First-principles data

compound; symmetry; case; experiment; theory; bulk elastic modulus [GPa]
GaAlNiY; Cmc2_1, no. 36; -; -; DFT-PBEsol; 100
ordered ScAs0.5Sb0.5; R-3m, no. 166; -; -; DFT-PBEsol; 82
Sc3Au2Hg; P4/mmm; -; -; PET-OMat-S (machine-learned potential); 90
K3WO4F; P-43m; -; -; PET-OMat-S (machine-learned potential); 26
Ta3NbRu4; I4/mmm; -; -; PET-MAD-S 1.6 (machine-learned potential); 200
1T-WS2; P-3m1; -; WS2 (P63/mmc): bulk modulus 61 GPa; rev-vdW-DF2; 54
ordered In0.75Ga0.25P0.75Sb0.25; Amm2, no. 38; -; -; hybrid DFT (HSE06); 65
Sc3NbCo4; P4/mmm; -; -; SevenNet-0 (machine-learned potential); 145
ordered Sr0.8Ca0.2O; I4/m, no. 87; -; -; PBEsol+D3; 107
H5AsCl2; Imm2, no. 44; -; -; rev-vdW-DF2; 11
InTi4SiN2; P-6m2, no. 187; -; -; PET-MAD-S 1.6 (machine-learned potential); 147
IrV11; Immm, no. 71; -; -; PET-OMat-S (machine-learned potential); 191
ordered Ta0.25Nb0.75As0.5Sb0.5; Cm, no. 8; -; -; PET-MAD-S 1.6 (machine-learned potential); 141
In5BAs6; Pm; -; -; PET-OMAD-S (machine-learned potential); 59
Pd2MgCaSi2; P-3m1, no. 164; -; -; DFT-PBEsol; 87
Cu2ZnPbS2Se2; Fmm2; -; -; DFT (r2SCAN); 64
Mo2TaS5Te; P3m1, no. 156; -; -; rev-vdW-DF2; 55
ordered Zn0.5Mg0.5Se; Cm, no. 8; atomic ordering with Cm symmetry; -; PET-OMAD-S (machine-learned potential); 53
ordered Hg0.4Zn0.6Se0.8Te0.2; R3m, no. 160; -; -; Stillinger-Weber (force field); 64
FeCu3; I4/mmm; on the lattice of FeIr3; -; SevenNet-l3i5 (machine-learned potential); 102
Ag6SrAs2; P4/mmm, no. 123; -; -; PET-MAD-S 1.6 (machine-learned potential); 69
BeCd6S7; R3; -; -; DFT-PBEsol; 66
InAu4Ba2Si3; P-4m2, no. 115; -; -; PET-OMat-S (machine-learned potential); 72
β-brass (CuZn); Pm-3m; -; bulk modulus 116.2 GPa (from measured elastic constants); DFT-PBEsol; 135